TPSS run on yttrium aluminum iodide (YAlI₄) [C2/m, #12] finished: calculated direct gap Eg,dir = 0.575 eV
DFT (r2SCAN) run on In₂Al₃N₃P₂ [R3m, #160] finished: E_form = -0.49 eV atom⁻¹
PET-MAD-S 1.6 (machine-learned potential) run on Ga₂SbN₂As [P3m1, #156] finished: lowest optical phonon frequency at Γ (imaginary shown as negative) = 66.81 cm-1
DFT (r2SCAN) run on Rb₂MgSiTe₄ [I4̄2m, #121] finished: E_form = -0.89 eV atom⁻¹
HSE06+D3(BJ) run on Sn₂SSeTe₂ [P3m1, #156] finished: calculated E_gap = 0.00 eV
DFT (PBEsol) run on ZnGa₂SiAs₄ [I4̄2m, #121], +2% (100) biaxial strain, out-of-plane dimension fixed finished: lowest optical phonon frequency at Γ (imaginary shown as negative) = 76.17 cm-1
hybrid DFT (HSE06) run on barium platinum selenide (Ba₂PtSe) [P4/mmm, #123] finished: calculated E_gap = 1.67 eV
optB88-vdW run on SrN6 [Fddd] finished: calculated E_gap = 3.76 eV
DFT (r2SCAN) run on intermetallic LaIrIn₅ [P4/mmm, #123] finished: DOS within ~0.2 eV of EF = 0.314 states/eV per atom
r2SCAN+rVV10 run on beryllium telluride (BeTe) [P4₂/mnm, #136] finished: cell volume per atom = 23.6 Å³/atom
hybrid DFT (HSE06) run on BeZn3Te4 [P-43m], +0.75% biaxial strain in the (111) plane finished: calculated E_gap = 2.61 eV
PET-OMAD-S (machine-learned potential) run on intermetallic NbSn₂ [I4/mmm, #139] finished: cell volume per atom = 20.3 Å³/atom [lab value: NbSn2 (Fddd): volume = 22.19 Å³/atom (diffraction)]